Computed values

Formula  Symmetry  measured  Method  Remark  Calculated Eg [eV]
Er3PdSn3  C2/m  -  r²SCAN  4f levels left out  0.00
Bi2ClO4Pr  P4/mmm  -  HSE  4f levels left out  2.18
AgCd2GaSe4  I-42m  AgCd2GaSe4 (phase not stated): band gap = 1.74 eV (77 K, approximate value)  HSE  -  1.44
Ba8Ag7SnTe8F8  F222  -  HSE  -  0.69
Ba2N5W2  P2_1/c  -  HSE  -  0.00
powellite (CaMoO4)  -  band gap = 4.5 eV (tetragonal scheelite, single crystal, optical absorption)  HSE  -  4.87
BeHgP4Si2  I-4  -  HSE  -  1.89
C2Hf2Ti  C2/m  -  r²SCAN  -  0.00